DFT results

In<sub>4</sub>SSe<sub>3</sub> [P3m1]; GW (G0W0 from PBE); calculated band gap 1.06 eV
bcc lanthanum metal; LDA; calculated band gap 0.00 eV [experimental value: band gap 0 eV (γ, metallic, no gap)]
AgTi<sub>2</sub> [I4/mmm], +2% biaxial strain in the (001) plane; PBE; calculated band gap 0.00 eV
GeSi<sub>3</sub> [R3]; LDA; calculated band gap 0.37 eV
Pt<sub>3</sub>Sn<sub>2</sub>Zn<sub>3</sub> [Pmm2], -2% biaxial strain in the (010) plane; PBEsol; calculated band gap 0.00 eV
zeta′-Au<sub>5</sub>Sn, -0.8% biaxial strain in the (10-10) plane; r2SCAN; calculated band gap 0.00 eV [experimental value: unstrained Au5Sn (R32): band gap 0 eV (a metal, no gap)]
N<sub>6</sub>Nb<sub>5</sub>Ta [P-6m2], +1.2% biaxial strain in the (0001) plane; PW91; calculated band gap 0.00 eV
Au<sub>2</sub>S<sub>4</sub>W [P-42m], +1.5% uniaxial strain along [110]; GW (G0W0 from PBEsol); calculated band gap 1.31 eV
TiNiAl2 [I4/mmm]; r2SCAN; calculated band gap 0.00 eV
B3PAs2 [Imm2]; HSE06@PBE; calculated band gap 1.81 eV
GaIn<sub>3</sub>P<sub>4</sub> [P-4m2], -1.6% biaxial strain in the (001) plane; HSE06@PBE; calculated band gap 1.35 eV [experimental value: In0.75Ga0.25P (P63mc): band gap 1.6 eV (nanostructure, 10 K, photoluminescence assigned to band-to-band emission)]
InVP2I2 [P-6m2], +1% biaxial strain in the (0001) plane; LDA; calculated band gap 0.00 eV
CoH<sub>2</sub>O<sub>2</sub> [C2/m]; LDA+U; calculated band gap 0.00 eV
GaAl5N5P [P3m1]; r2SCAN; calculated band gap 0.00 eV
wurtzite gallium(III) nitride [P6<sub>3</sub>mc], +1.5% biaxial strain in the (0001) plane, other dimensions held; GW (G0W0 from PBE); calculated band gap 2.66 eV [experimental value: unstrained GaN (2H, P63mc): band gap 3.39 eV (300 K)]
Ba<sub>2</sub>BiO<sub>6</sub>Ta [R-3], -2% biaxial strain in the (0001) plane; GW (G0W0 from PBE); calculated band gap 3.45 eV [experimental value: Ba2BiO6Ta (R-3): band gap 3.2 eV (film, 40 nm, optical absorption)]
CCdSeZr [P3m1]; GW (G0W0 from PBE); calculated band gap 1.39 eV
InMn<sub>2</sub>NaTe<sub>4</sub> [I-42m]; PBE; calculated band gap 1.08 eV
O<sub>8</sub>Si<sub>3</sub>Ti [C2], on the lattice of GeSi3O8; PBE0; calculated band gap 6.91 eV
Mo<sub>3</sub>SnTe<sub>8</sub>, 2D form; PBE; calculated band gap 0.00 eV
caesium silver antimony bromide double perovskite; PBE0@PBE; calculated band gap 2.29 eV [experimental value: band gap 1.64 eV (double perovskite, indirect)]
O<sub>12</sub>S<sub>3</sub>Sn<sub>2</sub> [R-3], -3% biaxial strain in the (0001) plane; GLLB-SC; calculated band gap 4.56 eV
Ba<sub>2</sub>O<sub>6</sub>SnTi [Fm-3m]; HSE06; calculated band gap 4.22 eV
anatase-type zirconium oxide, -1.5% biaxial strain in the (001) plane; HSE06@PBE; calculated band gap 6.09 eV [experimental value: unstrained ZrO2 (phase not stated): band gap 5.8 eV]
InGa3As2Sb2 [P3m1]; PBE; calculated band gap 0.00 eV
NbMo3N4 [P2/m], -1.5% uniaxial strain along [001]; r2SCAN; calculated band gap 0.00 eV
TiCrC2 [R-3m], +1.5% biaxial strain in the (11-20) plane; LDA (VWN); calculated band gap 0.00 eV
C<sub>5</sub>Si<sub>4</sub>Sn [P3m1], +1.5% biaxial strain in the (0001) plane; GLLB-SC; calculated band gap 2.01 eV
BaCaHf<sub>2</sub>O<sub>6</sub> [P4/mmm]; LDA; calculated band gap 3.50 eV
K2PdC2 [P-3m1], -2.25% biaxial strain in the (10-10) plane, other dimensions held; PBEsol; calculated band gap 1.21 eV [experimental value: K2PdC2 (P-3m1): optical gap 2.55 eV (at the absorption edge's inflection point, at an unstated temperature, by diffuse reflectance, on a powder)]
N<sub>6</sub>Nb<sub>3</sub>Ta<sub>2</sub>Ti [Cm], +6.75% shear strain between [001] and [010]; PBEsol; calculated band gap 0.00 eV
AgF<sub>6</sub>Ge [P-1]; WC; calculated band gap 0.00 eV